{"compound": "hcp Al", "space_group": "P63/mmc", "system": "-1.6% uniaxial strain along [0001]", "method": "DFT-LDA", "V/N [Å³/atom]": 15.8, "expt.": "unstrained Al (Fm-3m): volume = 16.41 Å³/atom (diffraction)"}
{"compound": "Ta2CrIr", "space_group": "P4/mmm", "system": "-3.6% equibiaxial strain in (001)", "method": "HSE06 hybrid DFT", "calculated bandgap [eV]": 0.00}
{"compound": "Ir2RhAl3", "space_group": "Cmmm", "method": "PET-OMat-S (machine-learned potential)", "remark": "without LO-TO splitting", "highest-frequency Γ mode without LO–TO splitting [cm⁻¹]": 349}
{"compound": "Al3GaS4Se2", "space_group": "Cm", "method": "DFT (PBEsol)", "arithmetic mean of the Voigt and Reuss shear moduli [GPa]": 19.48, "polycrystalline Young's modulus (Hill) [GPa]": 47.70, "ν_VRH": 0.224, "longitudinal wave velocity of the polycrystalline aggregate [km/s]": 4.265, "S-wave velocity of the polycrystalline material [km/s]": 2.543}
{"compound": "tetragonal SrC2", "space_group": "I4/mmm", "system": "-3% biaxial strain in the (001) plane", "method": "LAK", "energy difference ΔE with respect to the unstrained lattice [meV atom⁻¹]": 15.34, "mean in-plane stress σ∥ (positive = tensile) [GPa]": -4.331}
{"compound": "ZnCd5S4Se2", "space_group": "Cm", "method": "r2SCAN meta-GGA", "enthalpy of formation [eV per atom]": -0.81}
{"compound": "Fe2Ni4MgHgN2", "space_group": "I4/mmm", "method": "DFT-LDA", "calculated bandgap [eV]": 0.00}
{"compound": "Ga4SnSb2Se", "space_group": "I-42m", "method": "r2SCAN meta-GGA", "remark": "doubtful: the gap is so narrow that the bands may be inverted", "CBM effective mass [m_0]": 0.02}
{"compound": "Ga2Al3As4Bi", "space_group": "R3m", "method": "DFT (PBEsol)", "V/N [Å³/atom]": 24.4}
{"compound": "PbMgS2", "space_group": "C2/m", "method": "r2SCAN+rVV10", "V/N [Å³/atom]": 21.8}
{"compound": "CoPt", "space_group": "P4/nmm", "method": "DFT (PBEsol)", "lowest q = 0 optical phonon frequency ν_opt (minus sign if imaginary) [cm⁻¹]": 89.96}
{"compound": "Pb4Zn2Se3Te3", "space_group": "Cm", "method": "r2SCAN meta-GGA", "remark": "doubtful: it includes the strain energy of another functional's geometry", "enthalpy of formation [eV per atom]": -0.50}
{"compound": "VP", "space_group": "I41md", "method": "PET-OMAD-S (machine-learned potential)", "lowest q = 0 optical phonon frequency ν_opt (minus sign if imaginary) [cm⁻¹]": 233.9}
{"compound": "V2CuSi", "space_group": "P4/mmm", "method": "HSE06 hybrid DFT", "remark": "without LO-TO splitting", "highest-frequency Γ mode without LO–TO splitting [cm⁻¹]": 352}
{"compound": "ordered Sr0.5Ca0.5Br", "space_group": "R-3m", "method": "WC", "density of states within about 0.2 eV of the Fermi energy [states/eV per atom]": 0.613, "average vF [10⁵ m/s]": 3.321}
{"compound": "CuAuAgIn2", "space_group": "P3m1", "method": "MACE-MPA-0 (machine-learned potential)", "remark": "without LO-TO splitting", "highest-frequency Γ mode without LO–TO splitting [cm⁻¹]": 162}
{"compound": "Ba2HfZrN4", "space_group": "I-4", "method": "DFT (PBEsol)", "lowest q = 0 optical phonon frequency ν_opt (minus sign if imaginary) [cm⁻¹]": 95.28, "mean electronic dielectric constant ε∞": 6.783, "long-wavelength index of refraction (isotropic average)": 2.604, "extraordinary minus ordinary refractive index": -0.137}
{"compound": "RhCu3Ag", "space_group": "Cm", "method": "DFT (PBEsol)", "calculated bandgap [eV]": 0.00}
{"compound": "AgCuSb2S4", "space_group": "I-42m", "method": "SevenNet-l3i5 (machine-learned potential)", "remark": "without LO-TO splitting", "highest-frequency Γ mode without LO–TO splitting [cm⁻¹]": 263}
{"compound": "CdHg3ZnS5", "space_group": "R3m", "system": "at a pressure of 1.5 GPa", "method": "PET-OMat-S (machine-learned potential)", "remark": "without LO-TO splitting", "highest-frequency Γ mode without LO–TO splitting [cm⁻¹]": 312}
{"compound": "Rb2TlInO4", "space_group": "P2/m", "system": "+1% equibiaxial strain in (010)", "method": "r2SCAN meta-GGA", "longest In bond length in the first coordination shell [Å]": 2.253, "out-of-plane strain normal to (010) [%]": -0.744}
{"compound": "TaRhNiCu", "space_group": "I-4m2", "method": "r2SCAN meta-GGA", "in-plane ρ0 × λ (⊥ c) [10⁻¹⁶ Ω m²]": 14.99, "(ρλ)_c [10⁻¹⁶ Ω m²]": 7.740}
{"compound": "RhNiSb", "space_group": "P4/nmm", "method": "r2SCAN+rVV10", "density of states within about 0.2 eV of the Fermi energy [states/eV per atom]": 0.156}
{"compound": "Zr2N2Se", "space_group": "P63/mmc", "method": "SevenNet-0 (machine-learned potential)", "remark": "without LO-TO splitting", "highest-frequency Γ mode without LO–TO splitting [cm⁻¹]": 501}